Computed values

According to GGA-PBEsol, MgHgSbBr (R3m) has a calculated band gap of 0.00 eV.
According to GGA-PBEsol, aluminum oxide (R3m) (+2.4% uniaxial strain parallel to [0001]) has a calculated band gap of 4.09 eV. As measured, unstrained Al2O3 (phase not stated) has a band gap of 8.7 eV (approximate value).
According to GGA-PBEsol, FeCoB (Ima2) (+3% biaxial strain in the (001) plane, other dimensions held) has a calculated band gap of 0.00 eV.
At the GGA-PBE level, Ta2Ga3 (P4/m) shows a calculated band gap of 0.00 eV.
At the HSE level, In2Ga3AlSb6 (P3m1) (strained +4.5% in shear between [1-100] and [11-20]) (remark: doubtful: the step to a band edge, which was taken from another method's bands, may not hold here) shows a calculated band gap of 0.00 eV.
At the HSE06@PBE level, NbO2 (I41/a) (-1.6% uniaxial strain along [001]) shows a calculated band gap of 1.04 eV. Experimentally, NbO2 (distorted rutile (tetragonal), I41/a) has a band gap of 0.76 eV (film, 300 K, spectroscopic ellipsometry and absorption spectroscopy).
According to GGA-PBEsol, an isolated sheet of zirconium dichloride has a calculated band gap of 0.57 eV.
According to r²SCAN, Zr3SiO8 (P-43m) (lattice fixed to that of Zr3TiO8) has a calculated band gap of 4.23 eV.
According to GW (G₀W₀@PBE), MgBe2As2 (P-3m1) has a calculated band gap of 0.92 eV.
According to PBEsol0, bismuth tantalate (I41/a) has a calculated band gap of 5.11 eV. Measurements on BiTaO4 (P-1) find a band gap of 2.77 eV (powder, UV-visible diffuse reflectance).
At the r²SCAN level, delta-tungsten mononitride ((0001) plane strained biaxially by -0.8%) shows a calculated band gap of 0.00 eV.
At the RPBE+D3 level, BAl3P2As2 (Pmm2) shows a calculated band gap of 0.82 eV.
According to r²SCAN, Al3PAs2 (P3m1) has a calculated band gap of 1.73 eV.
At the SCAN level, MgZn3O4 (Amm2) (-3.6% biaxial strain in the (010) plane) shows a calculated band gap of 1.62 eV. In experiments on Mg0.25Zn0.75O (alloy, wurtzite, P63mc), the band gap is 3.8 eV (film, 300 K, optical absorption).
At the GGA-PBE level, ordered Hf0.5Zr0.5SiO4 (I-4m2) (strained +4.5% in shear between [110] and [001]) shows a calculated band gap of 4.68 eV.
According to GW (G₀W₀@PBE), ordered Hf0.75Zr0.25O2 (P-4m2) ((001) plane strained biaxially by +1.2%) has a calculated band gap of 5.74 eV.
According to HSE, orthorhombic BTO has a calculated band gap of 3.85 eV. In experiments on BaTiO3 (P4mm), the band gap is 3.2 eV (undoped).
According to HSE, open-framework silicon (Si24) (Cmcm) has a calculated band gap of 1.08 eV. As measured, it has a band gap of 1.3 eV (Si24, orthorhombic, direct, approximate value).
According to B3LYP, MgCdHg4O6 (P3m1) (remark: doubtful: the k-mesh, or the interpolation on it, may be too coarse) has a calculated band gap of 0.50 eV.
At the HSE06@PBE level, InGaO3 (I4/mcm) (5 GPa) shows a calculated band gap of 1.91 eV. As measured, InGaO3 (β-Ga2O3 type, C2/m) at ambient pressure has a band gap of 3.3 eV (approximate).
At the GGA-PBE level, LiMg2Pt (Fm-3m) ((111) plane strained biaxially by -1%) shows a calculated band gap of 0.00 eV.
According to GW (G₀W₀@PBEsol), ordered BaZr0.5Ti0.5O3 (P4/mmm) has a calculated band gap of 3.71 eV. Measurements on BaZr0.5Ti0.5O3 (alloy, Pm-3m) find a band gap of 3.3 eV (diffuse reflectance).
According to r²SCAN, BeHg2Mg2Te5 (R3m) has a calculated band gap of 0.56 eV.
At the HSE level, CdIn2SiO6 (P-6m2) (lattice fixed to that of CdIn2GeO6) shows a calculated band gap of 0.00 eV.